Compound; Space group; Case; measured; Theory; Remark; Result
ordered PtPdGe0.5Si1.5; Pm, No. 6; at 15 GPa; -; DFT (PBEsol); -; average volume per atom 14 Å³/atom
Cs2YAgF6; Fm-3m; -; -; r2SCAN meta-GGA; -; static dielectric constant κ 10
1T-PtTe2; -; -; PtTe2 (layered 1T, P-3m1): band gap 0.5 eV (monolayer, scanning tunneling spectroscopy); optB86b-vdW; -; calculated bandgap 0.0 eV
SnS2; -; sheet, +4% biaxial strain in its plane; -; PBE+D3; -; ionization potential 7.0 eV
F6 Mn1 Na1 V1; P42nm, No. 102; -0.5% (001) biaxial strain; -; DFT-LDA; -; magnetic moment 0.8 Bohr magnetons per atom
Hf1 O6 Pb1 Sn1 Sr1; Pmmm, No. 47; same cell size and shape as BaSrHfSnO6; -; r2SCAN+rVV10; doubtful; effective mass of electrons 0.53 m0
Al1 As3 In2; Pm, No. 6; ε_[100] = +1.2%, uniaxial; -; HSE06@PBE; -; calculated minimum vertical band gap 0.899 eV
ordered Hf0.5Ti0.5WSi2; Pm, No. 6; -; -; DFT (PBEsol); -; heat of formation -0.4 eV per atom
Ag1 Li1; Pm-3m, No. 221; same cell size and shape as LiPt; -; DFT (PBE); doubtful; mean Fermi speed 10.76 10⁵ m/s
As1 Fe1 Re1; P-62m, No. 189; at 2.5 GPa; -; DFT (PBE); -; "unit cell dimension a 5.896 angstrom; unit-cell edge length c 3.904 angstrom; density 13.43 g/cm³; average nearest-neighbour interatomic distance 2.329 angstrom; d_min(Fe–first shell) 2.241 angstrom; largest Fe–ligand distance in the first coordination shell 2.889 angstrom"
Cu1 O2 Sn1; P4mm, No. 99; -; -; PBE+D3(BJ); -; "average DOS within approximately ±0.2 eV of the Fermi level 0.432 states/eV per atom; mean Fermi speed 3.308 10⁵ m/s; G_VRH 15.80 GPa; Hill-averaged Young's modulus 41.65 GPa; single-crystal elastic constant C11 140.4 GPa; single-crystal elastic constant C12 86.93 GPa"
Al2 Cu1 Ir1 Ru2; P4/mmm, No. 123; -; -; DFT (PBE); -; "average DOS within approximately ±0.2 eV of the Fermi level 1.033 states/eV per atom; polarization-averaged intraband plasma energy 5.336 eV; in-plane Drude plasma frequency 5.861 eV; direction-averaged ρλ 7.951 10⁻¹⁶ Ω m²; ρ_0λ within the basal plane 6.605 10⁻¹⁶ Ω m²; bulk resistivity × MFP, c direction 13.42 10⁻¹⁶ Ω m²"
Bi1 Cd2; P-6m2, No. 187; -; -; r2SCAN meta-GGA; doubtful: it includes the strain energy of another functional's geometry; E − E(P6/mmm) 2.91 meV/atom
Cd5S3SeTe; Imm2; -; -; vdW-DF; -; calculated bandgap 0.4 eV
Co2 Fe2 Ni1; I4mm, No. 107; -; -; DFT-LDA; doubtful: it includes the strain energy of another functional's geometry; heat of formation 0.1 eV per atom
TiO2(B); C2/m, No. 12; ε_[010] = +1%, uniaxial; unstrained TiO2 (P42/mnm): volume 10.40 Å³/atom (diffraction); PET-OMAD-S (machine-learned potential); -; average volume per atom 12 Å³/atom
Ge2 Si4 Ta3; C2, No. 5; ε_[100] = +2%, uniaxial; -; r2SCAN meta-GGA; -; average volume per atom 15 Å³/atom
Sn4S5Se3; Cm; at 1 GPa; SnS1.25Se0.75 (alloy, P-3m1) at ambient pressure: optical gap 1.71 eV (300 K, piezoreflectance); DFT-LDA; -; calculated bandgap 0.4 eV
Al4PAs2Sb; Pmm2; +2% biaxial strain in the (001) plane; -; DFT (PBEsol); without LO-TO splitting; highest Γ-point phonon frequency 406 cm-1
Mn1 Se1; P63/mmc, No. 194; -; -; DFT (PBEsol); not the ground state; magnetic moment 2.0 Bohr magnetons per atom
vacancy-ordered double perovskite K2SeBr6; -; -; -; revPBE; -; effective mass of electrons 0.52 m0
O2 Th1; Fm-3m, No. 225; -; electronic permittivity 4.7 (295 K, infrared ellipsometry), refractive index 2.17 (at 589 nm); PBEsol+D3(BJ)-ATM; -; "lowest optical phonon frequency at Γ (imaginary shown as negative) 291.2 cm-1; ⟨ε_∞⟩ 4.914; n_avg (long-wavelength limit, mean over directions) 2.217; birefringence Δn (n_e − n_o) 0.000"
GeCuPF; P4/mmm; -; -; LDA (VWN); -; "average DOS within approximately ±0.2 eV of the Fermi level 0.173 states/eV per atom; mean Fermi speed 10.90 10⁵ m/s"
C1b MnPtSn; -; at 3 GPa; -; MACE-MPA-0 (machine-learned potential); -; lowest optical phonon frequency at Γ (imaginary shown as negative) 153.0 cm-1